DFT results

1. monoclinic TiW$_3$ (P2/m), -1.5% uniaxial strain along [001]: EAM (force field) E$_{strain}$ 3.591 meV/atom, axial stress under uniaxial loading (tensile positive) -4.689 GPa
2. tetragonal Fe$_2$As (P4/nmm), no spin: GGA-PBEsol length of lattice vector a 3.528 Å, unit-cell edge length c 5.677 Å, calculated density 8.773 g cm⁻³, ⟨d$_{NN}$⟩ 2.296 Å [observed: Fe2As (Cu2Sb type, P4/nmm): a = 3.634, c = 5.985 Å]
3. monoclinic SnGeSi$_2$O$_8$ (C2/m): HSE06@PBE calculated bandgap 4.51 eV
4. hexagonal CsMnI$_3$ (P6$_3$/mmc): DFT-LDA largest local spin magnetic moment μ$_{spin}$ 4.202 μ_B [observed: ordered moment = 3.7 μB (for Mn, at a low temperature, by neutron scattering)]